Simulation summary

compound & space group & case & method & formation energy [eV/atom] & observed \\
\hline
cubic Ni31FeO32 (nickel iron oxide) & Pm-3m, cubic & - & r2SCAN+U & -1.2 & - \\
hexagonal Ca5Si3 (calcium silicide) & P63/mcm, hexagonal & - & r2SCAN meta-GGA & -0.4 & Ca5Si3 (I4/mcm): formation enthalpy = -442.4 kJ/mol (powder, 298 K, Knudsen effusion mass spectrometry and microbalance) \\
tetragonal Hg4TeSe2S & I-42m, tetragonal & - & r2SCAN+rVV10 & -0.2 & - \\
hexagonal LiSr2SiCl & P63/mmc, hexagonal & - & r2SCAN+rVV10 & -1.2 & - \\
Co2HfAl & Fm-3m & - & r2SCAN meta-GGA & -0.6 & - \\
Zr3C2Bi2 & R-3m & - & r2SCAN+D4 & -0.8 & - \\
InGa3(BO3)4 & R32 & - & r2SCAN+rVV10 & -2.4 & - \\
rhombohedral MoIn26P26Cl & R3m, rhombohedral & - & r2SCAN+rVV10 & -0.3 & - \\
Ba4Sr12LaSbS16 & P-1 & - & r2SCAN+rVV10 & -2.4 & - \\
tetragonal Ni5Zn3B2 (nickel zinc boride) & P4/mbm, tetragonal & - & r2SCAN meta-GGA & -0.2 & - \\
monoclinic Ba4AgI3 (barium silver iodide) & P2/c, monoclinic & - & r2SCAN+rVV10 & -1.2 & - \\
hexagonal KBa5Po(BO3)3 & P63mc, hexagonal & - & HSE06 hybrid DFT & -2.7 & - \\
triclinic Sr11Pb4Ti10O35 (strontium lead titanium oxide) & P1, triclinic & - & r2SCAN meta-GGA & -3.1 & - \\
T′-La2CuO4 & I4/mmm, tetragonal & - & r2SCAN meta-GGA & -2.9 & - \\
trigonal Tl4Cu5Sc9S18 (thallium copper scandium sulfide) & P31m, trigonal & - & r2SCAN+rVV10 & -1.5 & - \\
Y2HfN3 & P-3m1 & - & r2SCAN meta-GGA & -1.9 & - \\
monoclinic Dy3CdO2(BH4)2Br4F & Pm, monoclinic & - & r2SCAN+rVV10 & -1.5 & - \\
orthorhombic Na2Li3Fe5O10 (sodium lithium iron oxide) & Pmmn, orthorhombic & - & r2SCAN+U+rVV10 & -1.9 & - \\
ThCr2Si2-type LaCo2Si2 & - & - & r2SCAN meta-GGA & -0.7 & - \\
Cu13O7 & P-1 & - & r2SCAN+U & -0.6 & - \\
triclinic Mg11InSe8S4 & P1, triclinic & nonmagnetic calculation & HSEsol & -1.3 & - \\
hexagonal CsTaS2 (cesium tantalum sulfide) & P63/mmc, hexagonal & - & r2SCAN+rVV10 & -1.3 & - \\
Fe4GeTe & P-62m & - & r2SCAN meta-GGA & 0.1 & - \\
monoclinic intermetallic LiRh5In4 & C2/m, monoclinic & - & r2SCAN meta-GGA & -0.5 & - \\